r2SCAN gives a (0 1 0)-oriented ZnMgO2 surface (Pmc21, No. 26) (t_film = 11.2 Å) a conduction band minimum below the vacuum level of 3.02 eV.

r2SCAN gives a neutral Mg-on-Ge antisite in Mg2Rh3Ge2 (R-3m) (28-atom cell) a DOS within ~0.4 eV of EF of 0.405 states/eV per atom.

r2SCAN gives Ti-site W (WTi) in Ti4O5 (I4/m, No. 87) (1 in every 16 substituted) a cell parameter a of 6.636 Å, a lattice parameter c of 4.117 Å, an average of the 6 shortest interatomic distances from the doping site of 2.124 Å and a relative variation of the volume per atom of 0.557 %.

LDA gives CoUAs2 (P4/nmm, No. 129) a DOS within ~0.4 eV of EF of 1.803 states/eV per atom, a spin polarisation of the electronic states near the Fermi level of 36.30 % and a highest spin moment of any atom of 0.863 Bohr magnetons.

PBEsol gives AuAg2In (P-3m1) a bulk elastic modulus of 103 GPa.

HSE06 predicts that a neutral Cu vacancy (VCu) in Bi3CuO6 (P2/m, No. 10) (cell size N_atoms = 40) has a theoretical largest energy gap near the Fermi level of 1.026 eV and a theoretical ε(lowest unoccupied) − ε(highest occupied) of 0.000 eV.

PBEsol gives Ag-site Au (AuAg) in AgY2Mg (Fm-3m, No. 225) (1 in every 8 substituted) an energy of substitution of -1.07 eV.

PBEsol predicts that the (10-10) surface of AgBr3 (R-3m) (12.1 Å film) has an ionisation energy of 6.07 eV.

r2SCAN gives a neutral Rh-on-Ta antisite (RhTa) in GaRh2Ta (P4/mmm, No. 123) (cell size N_atoms = 32) a maximum change in position of a host atom of 0.168 Å.

BEEF-vdW predicts that a (11-20)-oriented GaCuMn surface (P-6m2, No. 187) (t_film = 10.2 Å) has a magnetic moment of 1.07 Bohr magnetons per atom.

MACE-MPA-0 (machine-learned potential) gives Ag3AsO3 (R3c, No. 161) a V/N of 14.7 Å³/atom.

In experiments on SrCrF6 (R-3m), the volume is 12.52 Å³/atom (diffraction). MACE-MPA-0 (machine-learned potential) predicts that SrCrF6 (R-3m) has a V/N of 13.7 Å³/atom.

LDA gives MgGa5 (R32) a DOS within ~0.4 eV of EF of 0.377 states/eV per atom.

r2SCAN gives the (100) surface of Mn3Si (Pmmn) (4.1 Å film) (remark: doubtful: it includes the strain energy of another functional's geometry) a surface energy γ of 2.11 J m-2.

rev-vdW-DF2 gives Bi substituting for Al in Pt3Al (P4/mbm) (1 in 8) a DOS within ~0.4 eV of EF of 0.511 states/eV per atom.

TASK predicts that the (110) surface of LiCaCoH6 (F-43m) (4.7 Å film) has a theoretical band gap of 3.07 eV.

PBEsol predicts that a (10-10)-oriented Pd3PtTe8 surface (P-3m1, No. 164) (t_film = 3.5 Å) has an ionisation energy of 4.61 eV.

HSE06 gives a (0 0 1)-oriented ZnLa2Ca surface (Immm, No. 71) (t_film = 12.3 Å) a DOS within ~0.2 eV of EF of 1.025 states/eV per atom.

r2SCAN+D3(BJ) predicts that S-site As (As(S)) (site 1 of 4) in VWS4 (P-3m1, No. 164) (1 in every 24 substituted) (remark: doubtful: this method may have relaxed the cell to another structure than the given one) has a DOS within ~0.4 eV of EF of 0.170 states/eV per atom, a spin polarisation of the electronic states near the Fermi level of -40.99 %, a net spin magnetic moment per cell of 6.712 Bohr magnetons and a highest spin moment of any atom of 1.044 Bohr magnetons.

vdW-DF-cx predicts that a neutral Mg-on-Sc antisite (MgSc) in Al9Sc2Mg (P4/mmm, No. 123) (48-atom cell, chemical potentials of the pure elements) (remark: doubtful: it includes the strain energy of another functional's geometry) has a formation energy of 2.00 eV.

r2SCAN predicts that a (11-20)-oriented Ni2Pd3Co2 surface (R3m, No. 160) (t_film = 3.9 Å) has a theoretical band gap of 0.00 eV.

r2SCAN predicts that a neutral O vacancy (VO) in CoIrSrO6 (P312, No. 149) (cell size N_atoms = 27) has a mean outward relaxation of the nearest neighbours around the defect of 0.043 Å and a maximum change in position of a host atom of 0.280 Å.

HSE06 gives Fe-site Ti (TiFe) (site 2 of 2) in FeSi2 (Cmce, No. 64) (1 in every 8 substituted) (remark: doubtful: the cell isn't fully relaxed) an energy of substitution of 1.50 eV.

HSEsol predicts that a (1 1 1)-oriented RhCa2 surface (Fm-3m, No. 225) (t_film = 15.7 Å) has a work function φ of 2.66 eV.

HSE06 predicts that a (1 0 0)-oriented NbAgRb2Se4 surface (Fddd, No. 70) (t_film = 6.0 Å) has an ionisation energy of 4.33 eV.

HSE06 predicts that Sn2IrEu (Cmcm, No. 63) has a theoretical band gap of 0.00 eV.

SevenNet-l3i5 (machine-learned potential) predicts that Pd3ZnIn2 (P4/mmm) (remark: doubtful: it relaxed to a cell whose proportions differ from the given one's by over 8%) has a lowest q = 0 optical phonon frequency ν_opt (minus sign if imaginary) of 52.06 cm⁻¹.

HSE06 predicts that ScAg3As2O8 (C2/m) has a cell parameter a of 9.085 Å, a unit cell dimension b of 5.770 Å and a lattice parameter c of 7.262 Å.

HSE06 gives a neutral Ca-on-Mg antisite in Ca2MgAu (P4/mmm) (32-atom cell) a DOS within ~0.4 eV of EF of 0.595 states/eV per atom.

HSE06 gives a neutral Mn vacancy (VMn) in Mn2CrSbO6 (P21/c, No. 14) (cell size N_atoms = 40) (remark: not the ground state; doubtful) a theoretical largest energy gap near the Fermi level of 1.541 eV.

rVV10 gives an atomically thin sheet of BiTe2Br4 (P-1, No. 2) (layer count 1) a cleavage energy Ecl of 0.35 J m-2.

r2SCAN predicts that a neutral Sn-on-Te antisite (SnTe) in Sn3Y10Te3 (P-62m, No. 189) (cell size N_atoms = 32) has a DOS within ~0.4 eV of EF of 0.704 states/eV per atom.